Lu5Si3 (P63/mcm): theory against experiment

Density. Calculations give 8.95 g/cm³ with DFT (r2SCAN). Experiment gives 8.884 g/cm³ (X-ray).

Lattice constant c. Calculations give 6.042 Å with HSE06+D3, 6.095 Å with optB86b-vdW, 6.174 Å with hybrid DFT (HSE06), 6.11 Å with r2SCAN+D4, 6.221 Å with RPBE, 6.168 Å with PBE0, 5.973 Å with DFT (LDA), 6.13 Å with DFT (r2SCAN), 6.142 Å with r2SCANh, 6.202 Å with revPBE, 6.105 Å with HSEsol, 6.148 Å with DFT-PBE, 6.05 Å with PBE+D3 and 6.048 Å with DFT-PBEsol. Experiment gives 6.14 Å (Mn5Si3 type), 6.13 Å (Mn5Si3 type) and 6.142 Å (diffraction).

Lattice constant a. Calculations give 8.282 Å with RPBE, 8.214 Å with DFT-PBE, 8.226 Å with PBE0, 8.149 Å with vdW-DF-cx, 8.264 Å with revPBE, 8.042 Å with DFT (LDA), 8.15 Å with r2SCAN+D3, 8.124 Å with DFT-PBEsol, 8.166 Å with HSEsol, 8.201 Å with r2SCANh, 8.187 Å with DFT (r2SCAN), 8.139 Å with AM05, 8.231 Å with hybrid DFT (HSE06) and 8.117 Å with HSE06+D3. In the lab it is 8.21 Å.